{"formula": "FeO", "sg": "P42/mmc", "xc": "hybrid DFT (HSE06)", "remark": "not the ground state; doubtful: it relaxed to a cell whose proportions differ from the given one's by over 8%", "largest on-site spin moment [Bohr magnetons]": 3.596, "measured": "FeO (Fm-3m): ordered moment = 4.03 μB (for Fe, for the composition Fe₀.₉₉O, at 8 K, by neutron diffraction, on a powder)"}
{"formula": "trigonal cesium hexachloroplutonate(IV) (Cs₂PuCl₆)", "sg": "P3̄m1, No. 164", "case": "+1.6% isotropic strain within the (112̄0) plane", "xc": "PBE0", "largest on-site spin moment [Bohr magnetons]": 4.239}